- AgGeSiP3 (Cm): DFT-LDA D(E) averaged from about 0.2 eV below to about 0.2 eV above E_F 0.100 states/eV per atom
- CoNiGe2Si2 (R-3m): GGA-PBEsol formation energy -0.4 eV/atom
- MgLaAgP2 (P3m1): GGA-PBEsol volume 21 Å³/atom
- orthorhombic Ba₃SSe₂ (#71): GLLB-SC hole effective mass m_h* harmonically averaged over directions 0.622 m₀
- cubic Ba₂CdSbO₆ (#225): GGA-PBEsol (remark: without LO-TO splitting) highest phonon wavenumber at q = 0 (without LO–TO splitting) 661 cm^-1
- rhombohedral MgSe (#160), +3% uniaxial deformation along [11̄00], cell otherwise fixed: GGA-PBEsol calculated energy gap 2.3 eV; vs observed: unstrained MgSe (zinc blende, F-43m): band gap = 4.05 eV (300 K)
- monoclinic AgAl₅ (#12): GGA-PBEsol (remark: without LO-TO splitting) highest phonon wavenumber at q = 0 (without LO–TO splitting) 302 cm^-1
- tetragonal TiZn₂Sb (#123): HISS lowest optical-branch frequency at the BZ center (negative for an imaginary mode) 102.6 cm^-1
- Ga2AlP3 (I-4m2): CHGNet 0.3.0 (machine-learned potential) volume 21 Å³/atom
- monoclinic MgNb₂O₆ (#12): HISS+SOC calculated energy gap 6.5 eV; vs observed: MgNb2O6 (Pbcn): optical gap = 4.2 eV (single crystal, 15 K, optical absorption edge)
- AlAu2Cu9 (P-3m1): EAM (force field) transverse elastic wave velocity in the polycrystal 1.429 km/s, Debye temperature from elastic wave velocities 203.7 K
- Hg3PbSe4 (P-43m): r2SCAN+rVV10+SOC calculated energy gap 0.4 eV
- Y2NiPtC (P4/mmm): HSE06 hybrid DFT lowest optical-branch frequency at the BZ center (negative for an imaginary mode) 24.44 cm^-1
- orthorhombic ScInGaAl (#47): r2SCAN meta-GGA D(E) averaged from about 0.2 eV below to about 0.2 eV above E_F 0.402 states/eV per atom
- orthorhombic Bi₂WO₆ (#41): GGA-PBEsol (remark: without LO-TO splitting) highest phonon wavenumber at q = 0 (without LO–TO splitting) 970 cm^-1; vs observed: Bi2WO6 (orthorhombic Aurivillius, Pca21): highest zone-centre phonon = 816 cm⁻¹ (powder, 300 K, Raman)
- tetragonal Ni₆Ga₄AlIn (#139): HSE06 hybrid DFT volume 13 Å³/atom
- orthorhombic YGaAl₃N₅ (#44): PET-OMat-S (machine-learned potential) formation energy -1.2 eV/atom
- tetragonal Ba₂ZrGeO₆ (#123): r2SCAN meta-GGA formation energy -3.0 eV/atom
- hexagonal TiNbAl (#194): MS2 formation energy -0.3 eV/atom
- monoclinic MgGa₂Se₂Te₂ (#5), (100)-plane biaxial strain: +2%, cell clamped out of plane: r2SCAN meta-GGA static dielectric constant κ 10
- tetragonal Ti₄ZrCu (#123): vdW-DF2 volume 18 Å³/atom
- BaPb2Te3 (P-3m1): r2SCAN meta-GGA average electron effective mass 0.21 m₀
- cubic Li₆PO₅I (#216): DSH calculated direct gap E_g,dir 8.734 eV
- tetragonal Cs₂N₃I (#127): r2SCAN meta-GGA formation energy -0.8 eV/atom